How well do first-principles methods describe Pr12Pt7In (I4/mcm)?

Volume. Experiment gives 25.96 Å³/atom (diffraction). Calculations give 27.21 Å³/atom with r2SCAN meta-GGA.